Calculated properties

1. HfMg₂Ta (P4/mmm): PET-OMat-S (machine-learned potential) volume 20.1 Å³/atom
2. BaGa₅ (P6/mmm): PET-OMat-S (machine-learned potential) volume 23.5 Å³/atom
3. CdSb₂Sr₂ (Cmc2₁), -1% uniaxial deformation along [001]: DFT (r2SCAN) volume 33.9 Å³/atom
4. CoRhSi₄ (I422): SevenNet-l3i5 (machine-learned potential) volume 13.2 Å³/atom
5. TaNi2Al (Fm-3m): DFT (PBEsol) volume 13.0 Å³/atom
6. Al₂Se₂Te (I4₁md): DFT (PBEsol) volume 27.9 Å³/atom
7. AlBP2 (Pmn21): PET-OMat-S (machine-learned potential) volume 15.9 Å³/atom
8. ordered Sn₀.₂₅Si₀.₇₅ (Cm): DFT (r2SCAN) volume 23.4 Å³/atom
9. Cu₂In (Cmcm): DFT (r2SCAN) volume 15.0 Å³/atom
10. ZrS (Cmcm): DFT-LDA volume 16.7 Å³/atom [expt.: ZrS (P4/nmm): volume = 19.88 Å³/atom (diffraction)]
11. gamma-selenium dioxide: HSE06+D3(BJ) volume 14.0 Å³/atom [expt.: SeO2 (P42/mbc): volume = 14.65 Å³/atom (173 K, diffraction)]
12. Cs₂Se₄TaTl (I-42m): rev-vdW-DF2 volume 37.0 Å³/atom
13. Se₄SnZn₂ (I-42m): DFT (r2SCAN) volume 25.8 Å³/atom
14. kotulskite (palladium monotelluride) (P6₃/mmc): rev-vdW-DF2 volume 22.4 Å³/atom [expt.: volume = 21.17 Å³/atom (diffraction)]
15. LaCuTe2 (P-421m): SevenNet-l3i5 (machine-learned potential) volume 32.3 Å³/atom
16. hexagonal niobium diboride: r²SCAN+D3(BJ)+SOC volume 9.1 Å³/atom
17. Al₂OSc₆ (Fm-3m): HSE03 volume 19.2 Å³/atom
18. cobalt monogermanide (CoGe) (P6/mmm): DFT (PBEsol) volume 13.4 Å³/atom
19. In₂PdPt (Fm-3m): BEEF-vdW volume 18.5 Å³/atom
20. ordered Cs₀.₅Rb₁.₅SbF₅ (Amm2): DFT-LDA volume 18.1 Å³/atom
21. ordered CaGa₂Se₁.₅S₂.₅ (Pm): DFT (r2SCAN) volume 23.4 Å³/atom
22. GeSTl₂ (I-42d): DFT (r2SCAN) volume 30.4 Å³/atom
23. Al₂CaNi₃ (P6/mmm): DFT (r2SCAN) volume 14.9 Å³/atom
24. MoPtRhTa (Pmmm): DFT-LDA volume 14.8 Å³/atom